Computed values

When the (001) Mo4PtGaN2 surface (P2/m, no. 10) is calculated with r2SCAN meta-GGA, the surface energy per unit area is 1.31 J/m2.
We ran r2SCAN meta-GGA on HfGe4O10 (C2/m, no. 12) and found that its E_hull (compound itself excluded from the hull) is 82 meV per atom.
We ran r2SCAN meta-GGA on Ba3NiO4 (R-3c, no. 167) (remark: the magnetic order is undecided) and found that its maximum local moment m_max is 1.34 Bohr magnetons, its magnetization is 0.16 T and its energetic preference for ferromagnetism over the lowest-lying alternative ordering is 0.0 meV per magnetic atom.
When B19 MoPt is calculated with r2SCAN meta-GGA, the calculated bandgap energy is 0.00 eV.
We ran r2SCAN meta-GGA on Rh15Pt8Sn5 (R-3m, no. 166) and found that its ρ is 14.48 g/cc, its cohesive energy is 5.35 eV per atom and its total density of states (TDOS) at EF is 0.853 per eV per atom.
We ran r2SCAN+rVV10 on BaY2SiO3N2 (I4cm, no. 108) and found that its E_f is -2.74 eV per atom.
When LiCa3YMg3S8 (R-3m, no. 166) is calculated with r2SCAN meta-GGA, the net magnetization is 0.00 μB per atom.
When Ti2FeCo5 (P4/mmm, no. 123) is calculated with r2SCAN meta-GGA, the E_f is -0.19 eV per atom.
When CaAlGeN3 (Cc, no. 9) is calculated with r2SCAN+rVV10, the net magnetization is 0.00 μB per atom.
When BaNi5Ga3 (P-6m2, no. 187) is calculated with r2SCAN meta-GGA, the cell volume per atom is 15.6 Å³ per atom.
When KCuTe (P63/mmc) is calculated with HSE06 hybrid DFT, the cell volume per atom is 29.3 Å³ per atom. In the lab, KCuTe (P63/mmc) shows a volume of 28.57 Å³/atom (diffraction).
When Ba2Nb4O6N (I4/mmm, no. 139) is calculated with r2SCAN meta-GGA, the net magnetization is 0.00 μB per atom.